Simulation summary

DFT-r2SCAN gives GePb3 in Pmmn, no. 59 an enthalpy of formation of 0.2 eV/atom.
DFT-PBEsol gives La2InTe in R-3m an enthalpy of formation of -1.0 eV/atom.
DFT-r2SCAN gives Y4CdAuZn2 in Pmm2 (+1.5% biaxial strain in the (100) plane) a density of electronic states g(E) within roughly 0.2 eV on either side of the Fermi level of 0.741 states/eV per atom, a strain energy of 3.042 meV per atom and a mean in-plane normal stress in the tension-positive convention of 1.421 GPa.
DFT-HSE06 predicts that Hg2Al3 in P-3m1, no. 164 has a min. optical phonon freq. at Γ (imag. as negative) of 34.45 cm^-1.
DFT-PBEsol gives Pd7In in I4/mmm, no. 139 (-4.5% uniaxial strain parallel to [001]) a cell volume per atom of 15 Å^3/atom.
PET-OMat-S (machine-learned potential) gives Ca2FeMoO6 in P4/mmm, no. 123 a cell volume per atom of 12 Å^3/atom. Experiment gives Ca2FeMoO6 (P21/c) a volume of 11.52 Å³/atom (diffraction).
DFT-PBEsol predicts that Zr4Pd5In in P4/mmm, no. 123 (+2% uniaxial strain parallel to [110]) has a cell volume per atom of 18 Å^3/atom.
DFT-r2SCAN predicts that Zn3Hg3Se5Te in P3m1, no. 156 has a cell volume per atom of 27 Å^3/atom.
PET-OMAD-S (machine-learned potential) predicts that CsCuF6 in R-3, no. 148 (+0.5% (10-10) biaxial strain) has a cell volume per atom of 17 Å^3/atom.
DFT-PBEsol predicts that LaYLiAl in P4mm, no. 99 has a cell volume per atom of 25 Å^3/atom.
DFT-PBEsol predicts that RhAlCu2 in Pmm2, no. 25 (-3% (001) biaxial strain) has a cell volume per atom of 12 Å^3/atom.
DFT-PBEsol predicts that Zr2N2O in I4/mmm, no. 139 (remark: doubtful) has a m_e* of 0.32 m0.
DFT-r2SCAN gives CaZnBiSb in I4/mmm, no. 139 (at the lattice parameters of SrZnBiSb) a Hill shear modulus of 14.78 GPa, a modulus of elasticity (Hill average) of 38.12 GPa, a C11 of 70.21 GPa, a C12 of 33.12 GPa, a C13 of 10.09 GPa and a C33 of 42.00 GPa.
r2SCAN+rVV10 gives Pd4CuNiIn6 in I4/mmm, no. 139 a computed VBM–CBM gap of 0.0 eV.
DFT-HSE06 gives lead metastannate in C2/m, no. 12 (under an applied pressure of 6 GPa) a computed VBM–CBM gap of 2.8 eV. In the lab, PbSnO3 (Fd-3m) at ambient pressure shows a band gap of 2.8 eV (powder, UV-vis diffuse reflectance).
PET-MAD-S 1.6 (machine-learned potential) gives ordered Sn0.5Ge1.5C5 in R3m, no. 160 an enthalpy of formation of 0.8 eV/atom.